Simulation summary

Calculations on HgP₂ (mercury phosphide) [P6₃/mmc] with r²SCAN+rVV10 yield an energy of formation of 0.04 eV per atom.

Calculations on MoSbO4 [Pna21] with r²SCAN+rVV10 (remark: the magnetic order is undecided) yield a largest atomic moment of 0.52 μB, a magnetisation of 0.15 T, a size of the spin polarisation at Fermi level of 89 % and a lead of parallel spins over the best other order of 3 meV per magnetic atom.

With r2SCAN meta-GGA, we obtain for Sr3Lu2Fe2Nb2As2N6S [I4mm] a largest atomic moment of 2.85 μB, a magnetisation of 0.00 T, a size of the spin polarisation at Fermi level of 0.00 % and a lead of parallel spins over the best other order of -320 meV per magnetic atom.

Calculations on Mn(N₂H₄)(SO₄) [Pccn] with r2SCAN meta-GGA yield a volume of 9.5 Å³ per atom. Experimentally, it has a volume of 9.55 Å³/atom (293 K, diffraction).

Calculations on Cs₂MnBr₄ (cesium tetrabromomanganate(II)) [P4₂/nnm] with r2SCAN meta-GGA yield a largest atomic moment of 4.34 μB, a magnetisation of 0.00 T and a lead of parallel spins over the best other order of -0.9 meV per magnetic atom.

With the RPA on formation and cohesion (on r²SCAN's orbitals), we obtain for intermetallic NbBe₁₂ [Cmcm] a cohesive energy by the RPA of 3.63 eV per atom and a formation energy by the RPA of -0.15 eV per atom. Experimentally, NbBe12 (I4/mmm) has a formation enthalpy of -125.52 kJ/mol, or -0.10007 eV/atom (298.15 K).

Calculations on Na₈CdIn₆TiS₁₆ [P2/m] with HSE06 hybrid DFT yield a volume of 20.8 Å³ per atom.

With r²SCAN+U, we obtain for Ru₂VO₆ (ruthenium vanadium oxide) [C2/m] a net moment of 0.11 μB per atom.

Calculations on MnAu2Sn3 [R-3c] with r2SCAN meta-GGA yield a volume of 22.3 Å³ per atom.

Calculations on FeTiB₂O₆ [Immm] with r²SCAN+U yield a net moment of 0.00 μB per atom.

With r²SCAN+rVV10, we obtain for niobium trisulfide-I [P-1] a density of 4.09 g/cm³ and a cohesive energy of 4.95 eV/atom. In the lab, NbS3 (P-1) shows a density of 4.143 g/cm³ (distorted ZrSe3 type).

With r2SCAN meta-GGA, we obtain for TiMoSi2 [Pbam] an energy of formation of -0.49 eV per atom.

With r²SCAN+rVV10, we obtain for MgSnAsP [I212121] a calculated band gap of 1.39 eV.

Calculations on CaZnMnN2 [P3m1] with r2SCAN meta-GGA yield a bulk modulus of 127 GPa.

Calculations on intermetallic ThCoSn [P-62m] with DFT (PBEsol) yield a volume of 20.4 Å³ per atom.

Calculations on PdHfO₂ (palladium hafnium oxide) [R-3m] with r2SCAN meta-GGA yield a net moment of 0.00 μB per atom.

With r2SCAN meta-GGA, we obtain for Ge₂Si [Cmcm] an energy of formation of 0.02 eV per atom.

Calculations on the (20-1) surface plane of Sr₂La₂Mn₃AlSi₄B₁₂ [C2] with r2SCAN meta-GGA yield a surface energy of 1.36 J/m².

Calculations on W₁₀O₃N₁₅ [Cm] with a learned potential, Reuss's bound at 300 K, on a structure that the potential relaxed and DFT didn't yield a Reuss bulk modulus at 300 K by a learned potential of 261.1 GPa.

Calculations on the (211) surface of Fe3Al [Pm-3n] with r2SCAN meta-GGA yield a work function of 4.26 eV.

Calculations on SbB₂O₃F₃ [C2] with HSE06 hybrid DFT yield a calculated least direct gap of 6.53 eV.

With r2SCAN meta-GGA, we obtain for Sr3AsN [Pnma] a net moment of 0.00 μB per atom.

Calculations on the (0001) surface of SnReCl6 [P-3] with r²SCAN+rVV10 yield a surface energy of 0.08 J/m².

With r2SCAN meta-GGA, we obtain for Ba4Hf3Ta8O23 [P-3m1] a bulk modulus of 195 GPa.

With r²SCAN+rVV10, we obtain for InGe₂As [I-42d] a bulk modulus of 58 GPa.

With r²SCAN+rVV10, we obtain for Bi2NbO5 [P2] a density of 8.08 g/cm³, an energy above competing phases of 46 meV/atom, a cohesive energy of 5.27 eV/atom and a states at Fermi level of 0.02 per eV per atom.

Calculations on Sc(AsF6)F2 [P-1] with r²SCAN+rVV10 yield a volume of 15.2 Å³ per atom.

With r²SCAN+rVV10, we obtain for MoAu5P4 [P21/m] a net moment of 0.00 μB per atom.

With r²SCAN+rVV10, we obtain for AgCuPtS₂ (silver copper platinum sulfide) [Cmc2₁] a calculated band gap of 0.57 eV.

With r²SCAN+rVV10, we obtain for TlPbI₃ (thallium lead iodide) [Cmcm] a bulk modulus of 22 GPa.

With r2SCAN meta-GGA, we obtain for VNiC (vanadium nickel carbide) [P-3] (remark: the magnetic order is undecided) a largest atomic moment of 0.86 μB, a magnetisation of 0.24 T, a size of the spin polarisation at Fermi level of 28 % and a lead of parallel spins over the best other order of 0.0 meV per magnetic atom.

With optB86b-vdW, we obtain for SbBr₃Cl₆ [P-1] a calculated band gap of 1.31 eV.